orthorhombic ordered W0.5Mo0.5 in Cmmm, #65, -3.6% biaxial strain in the (001) plane by RPBE -> theoretical band gap 0.00 eV
FeSe (iron selenide), free-standing 2D crystal by HSE (remark: doubtful: this k-mesh is coarse for a metal) -> work function 4.48 eV
cadmoselite (CdSe), +3% uniaxial strain along [0001] by GGA-PBEsol -> volume 28.3 Å³ per atom [experimental value: unstrained CdSe (P63mc): volume 28.05 Å³/atom (diffraction)]
MnSiP in Cmce by GGA-PBE -> volume 12.4 Å³ per atom